DFT results

vdW-DF-cx gives VTiSi2 (#65) (keeping the HfTiSi2 lattice) a density of states within about 0.2 eV of the Fermi level of 0.821 states/eV per atom. LAK predicts that W2MoSi6 (#71) has a density of states within about 0.2 eV of the Fermi level of 0.065 states/eV per atom. SCAN gives W2CuAl5 (#123) (under biaxial strain of +1.6% in the (110) plane, other dimensions fixed) (remark: doubtful) a density of states within about 0.2 eV of the Fermi level of 0.102 states/eV per atom. LDA predicts that Se (C2/m) (at 3 GPa) (remark: doubtful) has a density of states within about 0.2 eV of the Fermi level of 0.261 states/eV per atom. PBE gives MnWF6 (R-3) (+1.6% biaxial strain in the (0001) plane, other dimensions held) a density of states within about 0.2 eV of the Fermi level of 0.808 states/eV per atom, a spin polarisation near the Fermi level of -100 % and a largest spin moment on one atom of 4.521 μB. PBE gives Hf2NbCN2 (#71) a density of states within about 0.2 eV of the Fermi level of 0.309 states/eV per atom. In experiments on ZrAl3 (DO23, I4/mmm) at ambient pressure, the melting point is 1582 °C. r2SCAN gives D023 ZrAl3 (#139) (at a pressure of 5 GPa) a density of states within about 0.2 eV of the Fermi level of 0.248 states/eV per atom and a melting point of 2153 K. PBEsol predicts that PtCu3 (#221) has a density of states within about 0.2 eV of the Fermi level of 0.478 states/eV per atom and a mean Fermi velocity of 5.061 10⁵ m/s. In experiments on MnFeP (Pnma), the ordered moment is 2.6 μB (for Mn). r2SCAN gives Fe2P-type MnFeP a density of states within about 0.2 eV of the Fermi level of 0.300 states/eV per atom, a spin polarisation near the Fermi level of 17.44 % and a largest spin moment on one atom of 3.230 μB. optB88-vdW gives L12 TaCo3 (Pm-3m) (+1.5% biaxial strain in the (110) plane) a density of states within about 0.2 eV of the Fermi level of 1.074 states/eV per atom, a mean Fermi velocity of 2.422 10⁵ m/s, an energy relative to the unstrained cell of 7.387 meV/atom and a mean in-plane stress, positive in tension of 7.026 GPa. r2SCAN predicts that HgBr (#141) has a density of states within about 0.2 eV of the Fermi level of 0.616 states/eV per atom. PBE gives TaWMoP3 (Amm2) (-1.2% uniaxial strain along [100]) a density of states within about 0.2 eV of the Fermi level of 0.430 states/eV per atom, an energy relative to the unstrained cell of 2.253 meV/atom and a uniaxial stress, positive in tension of -4.140 GPa.